Calculated properties

At the r²SCAN level, LiCo5Mn6Si12N24 (P1) shows a max. atomic moment of 3.81 Bohr magnetons and an energy of the lowest non-ferromagnetic order relative to the ferromagnetic state of -202 meV per magnetic atom.
According to r²SCAN, Ca2TiSe4 (Immm) has a net spin moment of 0.0 μ_B/atom.
According to vdW-DF-cx, TaSe (R-3m) has an E_f of -0.6 eV atom⁻¹.
According to HSE06 fit to orders, Monte Carlo, Fe2TiO5 (C2) (transition: Néel) has a T_N (HSE06, fit to magnetic configurations) of 396 K.
According to HSE, NiScRhO5 (Cc) has a max. atomic moment of 1.62 Bohr magnetons and a spontaneous magnetization of 0.00 T.
At the r2SCAN+U level, FeRhO3 (R-3) shows a max. atomic moment of 3.87 Bohr magnetons, a spontaneous magnetization of 0.00 T and an energy of the lowest non-ferromagnetic order relative to the ferromagnetic state of -23.5 meV per magnetic atom.
According to r2SCAN+rVV10, Ru3Bi5 (R-3m) (remark: the magnetic order is undecided) has a max. atomic moment of 0.60 Bohr magnetons, a spontaneous magnetization of 0.00 T, an absolute DOS spin polarization at EF of 0.00 % and an energy of the lowest non-ferromagnetic order relative to the ferromagnetic state of -1 meV per magnetic atom.
According to r2SCAN+rVV10, LaGeP2 (P1) has a computed band-gap energy of 0.1 eV.
At the PBEsol+DMFT at 400 K with a fixed double counting, paramagnetic level, TaNb3V2Se16S2 (Pm) (double counting: fixed, bands: pbesol, kelvin: 400) shows a PM-state E_gap (DMFT) of 0.0 eV, a ratio of the DMFT effective mass to the band mass of 2.23, a DMFT Sommerfeld coefficient Cel/T per formula unit of 45.9 mJ/(mol K²), a largest long-lived local moment along one axis in paramagnetic DMFT of 0.92 Bohr magnetons and a highest DMFT-calculated instantaneous local moment along the quantization axis of 1.96 Bohr magnetons.
At the r2SCAN+U level, TiNbO4 (C2/m) shows a volume of 11 Å³/atom.
At the r²SCAN level, Mo2TcB2 (P4/mbm) shows an E_f of -0.4 eV atom⁻¹.
According to r²SCAN, HfMo2Mn (Fm-3m) has a max. atomic moment of 3.02 Bohr magnetons, a spontaneous magnetization of 0.00 T, an absolute DOS spin polarization at EF of 0.00 % and an energy of the lowest non-ferromagnetic order relative to the ferromagnetic state of -7 meV per magnetic atom.
At the GGA-PBEsol level, Fe3As (P6_3/mmc) shows a density of 8.80 g/cm³, an energy relative to the most stable decomposition products of 149 meV atom⁻¹ and a density of states at the Fermi level of 0.91 per eV per atom.
According to r2SCAN+U, RbCuCoO2 (P21) has an E_f of -1.1 eV atom⁻¹.
At the r2SCAN+U level, LiFeRh2O5 (P21/m) shows an E_f of -1.3 eV atom⁻¹.
At the r²SCAN level, hexagonal perovskite Ba3LaRu2O9 (remark: the magnetic order is undecided) shows a max. atomic moment of 1.36 Bohr magnetons, a spontaneous magnetization of 0.00 T and an energy of the lowest non-ferromagnetic order relative to the ferromagnetic state of -10 meV per magnetic atom. When it is measured, the ordered moment is 1.3 μB (6-layer polytype, for Ru, 1.5 K, neutron powder diffraction).
According to r²SCAN, LaNiMn2N3 (Cmcm) has a max. atomic moment of 3.08 Bohr magnetons, a spontaneous magnetization of 0.00 T, an absolute DOS spin polarization at EF of 0.00 % and an energy of the lowest non-ferromagnetic order relative to the ferromagnetic state of -132 meV per magnetic atom.
According to r²SCAN, Nb3NiSi2 (Pnma) has a density of 7.13 g/cm³, an energy relative to the most stable decomposition products of 132 meV atom⁻¹, a cohesive energy of 6.13 eV atom⁻¹ and a density of states at the Fermi level of 0.61 per eV per atom.
According to r²SCAN, Zr2Mn3Be14 (R-3m) has a volume of 11 Å³/atom.
According to r2SCAN+U, Mn2MoO6 (P42/mnm) has a max. atomic moment of 3.34 Bohr magnetons, a spontaneous magnetization of 0.00 T and an energy of the lowest non-ferromagnetic order relative to the ferromagnetic state of -8.9 meV per magnetic atom.
According to G0W0@r2SCAN, WO3 (P6mm) has a smallest direct energy gap from single-shot GW with r²SCAN orbitals and eigenvalues of 4.18 eV and an offset of the smallest direct gap above the band gap in G0W0 starting from r2SCAN of 0.45 eV. Measurements on WO3 (P21/c) find a smallest direct gap of 3.5 eV (direct optical gap, photoelectrochemical).
At the r2SCAN+U level, BaLaMnF7 (P2_1/c) (remark: the magnetic order is undecided) shows a net spin moment of 0.5 μ_B/atom.
According to r²SCAN, Mn5Ga3 (P4/mmm) has a volume of 14 Å³/atom.
According to r²SCAN, Sr2CuNiCoFeN4 (P1) has a max. atomic moment of 2.92 Bohr magnetons, a spontaneous magnetization of 0.00 T, an absolute DOS spin polarization at EF of 100 % and an energy of the lowest non-ferromagnetic order relative to the ferromagnetic state of -163 meV per magnetic atom.
According to r2SCAN+rVV10, Sn4As2Se (P-3m1) has an E_f of -0.2 eV atom⁻¹.
According to r2SCAN+U, CsFeO2 (Cmce) has a K0 of 36 GPa.
According to r2SCAN+rVV10, Mn2GeTaSe6 (R-3) has a density of 6.11 g/cm³, an energy relative to the most stable decomposition products of 41 meV atom⁻¹ and a cohesive energy of 4.26 eV atom⁻¹.
At the HSE level, MoSiO4 (C2/m) shows a net spin moment of 0.0 μ_B/atom.
At the r2SCAN+rVV10 level, CrTeI (Pmmn) shows a density of 5.64 g/cm³, an energy relative to the most stable decomposition products of 15 meV atom⁻¹, a cohesive energy of 3.10 eV atom⁻¹ and a density of states at the Fermi level of 0.15 per eV per atom.
According to r²SCAN, Fe3H (I-4m2) has a net spin moment of 1.9 μ_B/atom.
According to r2SCAN+DMFT at 600 K with a fixed double counting, paramagnetic, Nb12Mn3Fe (Fm-3) (double counting: fixed, bands: r2scan, kelvin: 600) has a PM-state E_gap (DMFT) of 0.0 eV, a ratio of the DMFT effective mass to the band mass of 1.33, a DMFT Sommerfeld coefficient Cel/T per formula unit of 44.0 mJ/(mol K²), a largest long-lived local moment along one axis in paramagnetic DMFT of 0.83 Bohr magnetons and a highest DMFT-calculated instantaneous local moment along the quantization axis of 2.30 Bohr magnetons.
According to r²SCAN, perovskite NaSbO3(100) surface (Pnma) has a surface energy per unit area of 1.4 J/m^2.